First-principles data

When Ag2 Ba1 Sb2 (P4/nmm) is calculated with PBEsol+D3(BJ), the theoretical energy band gap is 0.0 eV.
When the (1 0 1) facet of Ca1 Ir2 Zn4 (I4/mmm) (8.2 Å thick film) is calculated with HSE06, the theoretical energy band gap is 0.0 eV.
We ran HSE06 on the (11-20) facet of Hg1 Te5 Zn4 (R3m) (8.7 Å thick film) and found that its theoretical energy band gap is 2.2 eV.
When a sheet of Mo2SSeTe2 (Cm) (3 layers) is calculated with HSE06+D3, the theoretical energy band gap is 1.4 eV.
When Pd1 Pt2 Se6 (P-31m) is calculated with HSE06+D3(BJ), the theoretical energy band gap is 0.0 eV.
When Pt5 Sc2 Zn1 (Pbam) is calculated with OFR2, the theoretical energy band gap is 0.0 eV.
We ran HSE12s on the (110) surface of Sr2AuBi (Fm-3m) (13.9 Å film) and found that its theoretical energy band gap is 0.2 eV.
We ran r2SCAN on Ca1 F12 Ni4 Sr1 (C2/m) and found that its theoretical energy band gap is 3.3 eV.
When the (1 0 0) facet of Ga1 La1 Rh1 (P4/nmm) (6.4 Å thick film) is calculated with HSE06, the theoretical energy band gap is 0.0 eV.
We ran optB86b-vdW on a (110) surface slab of Ge1 Ni1 Ti1 (thickness ≈ 8 Å, indices referred to the ordered cell, Si substituted for the outermost Ge) (remark: doubtful: the gap is so narrow that the bands may be crossed or inverted) and found that its theoretical energy band gap is 0.0 eV.
We ran HSE06 on Pb1 Sn1 Ta4 Ti2 (C2) and found that its theoretical energy band gap is 0.0 eV.
When bulk Mg1 Te4 Zn3 (alloy, F-43m) is measured, the band gap is 2.4 eV (UV-vis-NIR transmittance). We ran HSE06 on the (11-20) facet of Mg1 Te4 Zn3 (P3m1) (6.5 Å thick film) and found that its theoretical energy band gap is 3.0 eV.